Computed values

DFT-HSE06 run on GaAl2B2P5 (space group R3m), on the lattice of GaAl2B2As5 finished: theoretical smallest direct gap = 1.555 eV
PET-OMAD-S (machine-learned potential) run on AgGeP (space group R3m), on the lattice of AuGeP (remark: without LO-TO splitting) finished: top optical phonon = 435 cm⁻¹
LC-ωPBE run on InGa4N5 (space group Imm2) finished: theoretical smallest direct gap = 7.389 eV [expt.: InGa4N5 (alloy, P63mc): band gap = 2.66 eV (film, 45 nm, band-edge photoluminescence peak)]
WC run on ZrTa3C4 (space group Pm-3m) finished: theoretical band gap = 0.00 eV
DFT-r2SCAN run on TiAlSe (space group P4/nmm) finished: energy of formation = -0.71 eV per atom
PET-MAD-S 1.6 (machine-learned potential) run on InAlAsP (space group P222_1) (remark: without LO-TO splitting) finished: top optical phonon = 386 cm⁻¹
DFT-r2SCAN run on TiAuZn2 (space group F-43m) finished: theoretical band gap = 0.00 eV
DFT-PBEsol run on AuCl (aurous chloride) (space group I4_1/amd) (remark: without LO-TO splitting) finished: top optical phonon = 334 cm⁻¹